With PBEsol, we obtain for the Si_P defect in a sheet of Fe2PCl (doped with 11.1% silicon) an electronic density of states near the Fermi level (within about 0.4 eV) of 0.736 states/eV per atom and a spin polarization near the Fermi level of -12.10 %.

Calculations on Ta substituting for Zr in ZrO2 (P42/nmc) (25% Ta) with LAK yield a net magnetic moment of the simulation cell (spin only) of 1 Bohr magnetons and a maximum local spin moment of 0.713 Bohr magnetons.

With PBE, we obtain for the Au_Pt defect in fluorite-type PtIn2 (1 out of 8) an electronic density of states near the Fermi level (within about 0.4 eV) of 0.414 states/eV per atom.

With PBEsol, we obtain for Pb3SSe2(100) surface (#71) (8.5 Å thick film) an electron affinity (EA) of 3.56 eV.

Experimentally, PbBi2Te4 (R-3m) has a band gap of 0.23 eV (an indirect gap, at 17 K, by angle-resolved photoemission, on a single crystal). With LDA, we obtain for rucklidgeite (PbBi2Te4) (#166) a calculated band gap of 0.39 eV.

With LDA, we obtain for a free-standing 2D crystal of ordered In0.75Ga0.25Se0.75S0.25 (#8) (1L) an ionization potential of 6.17 eV.

With PBE, we obtain for lonsdaleite Ge(10-10) surface (17.3-Å-thick slab passivated with hydrogen) an electron affinity (EA) of 3.78 eV.

Measurements on GaP (zinc blende, F-43m) find a band gap of 2.26 eV (indirect). Calculations on GaP (#156) with PBE yield a calculated largest gap near EF of 1.274 eV and a calculated E_gap (HOMO-LUMO) of 1.274 eV.

With PBE+D3(BJ), we obtain for Hf2N2ClBr (R3m) an elastic stiffness coefficient c13 of 15.64 GPa, an elastic stiffness coefficient c33 of 46.16 GPa, an elastic stiffness coefficient c44 of 9.92 GPa and a ν_VRH of 0.301.

With PW91, we obtain for Ba2InBi (Amm2) an electronic density of states near the Fermi level (within about 0.2 eV) of 0.632 states/eV per atom and a mean carrier speed at the Fermi energy of 3.114 10⁵ m/s.

Calculations on Sr2TiSnO6(100) surface (#87) (11.3 Å thick film) with PBE yield a mean nearest-neighbor separation of 2.062 Å, a vertical distance between the film's topmost and bottommost nuclei of 10.79 Å and a shortest nearest-neighbor distance of 1.765 Å.

Calculations on the (110) surface of B19 TiAu (Pmma) (4.9 Å film) with r²SCAN yield a magnetic moment of 0.66 μB/atom.

Calculations on Fe3CoPdNi(010) surface (#38) (5.3 Å thick film) with PBEsol yield an electronic density of states near the Fermi level (within about 0.2 eV) of 1.044 states/eV per atom, a spin polarization near the Fermi level of -61.20 % and a maximum local spin moment of 3.024 Bohr magnetons.

Calculations on ordered InTe0.25Se0.5S0.25 (#156) with PBE+D3 (remark: doubtful: it includes the strain energy of another functional's geometry) yield an E_f of -0.47 eV/atom.

With PBEsol, we obtain for Si3GeSn2(010) surface (#8) (8.2-Å-thick slab passivated with hydrogen) (remark: doubtful: it includes the strain energy of another functional's geometry) a γ (relative to bulk and molecular H2) of 0.195 J m-2.

Calculations on rutile HfO2(001) surface (8.0 Å thick film) with r²SCAN yield a surface energy of 2.31 J m-2.

With PBE, we obtain for the (100) surface of TaNb3N4 (Imm2) (4.4 Å film) a work function Φ of 3.59 eV.

With r²SCAN, we obtain for MnCoPdNi(110) surface (#25) (8.5 Å thick film) an electronic density of states near the Fermi level (within about 0.2 eV) of 0.632 states/eV per atom, a spin polarization near the Fermi level of -52.76 % and a maximum local spin moment of 3.898 Bohr magnetons.

When CuBr (F-43m) is measured, the volume is 23.09 Å³/atom (diffraction). Calculations on γ-CuBr (#216) with MACE-MPA-0 (machine-learned potential) yield a V/N of 23.7 Å3/atom.

Calculations on a neutral Mo vacancy (site 1 of 2) in MoN (P63/mmc) (32-atom cell) with PBE yield an electronic density of states near the Fermi level (within about 0.4 eV) of 0.377 states/eV per atom.

When undoped Si3N4 (amorphous) is measured, the band gap is 5.0 eV (stoichiometric). With HSE06, we obtain for the V_Si^{0} defect in willemite-II Si3N4 (#220) (28-site supercell) a calculated largest gap near EF of 3.151 eV, a calculated E_gap (HOMO-LUMO) of 1.404 eV, a net magnetic moment of the simulation cell (spin only) of 4 Bohr magnetons and a maximum local spin moment of 0.521 Bohr magnetons.

Calculations on MgCrO4(110) surface (#141) (9.4 Å thick film) with PBEsol (remark: doubtful) yield an electron affinity (EA) of 5.74 eV.

With AM05, we obtain for Br substituting for S (site 2 of 3) in Cd2Zn2S3Se (P3m1) (1 in 12) a calculated largest gap near EF of 0.556 eV and a calculated E_gap (HOMO-LUMO) of 0.000 eV.

Experiment gives MnTe (P63/mmc) a formation enthalpy of -111.3 kJ/mol (powder, 298 K, calorimetry). With LDA, we obtain for NiAs-type MnTe (remark: not the ground state; doubtful: it includes the strain energy of another functional's geometry) an E_f of 0.26 eV/atom.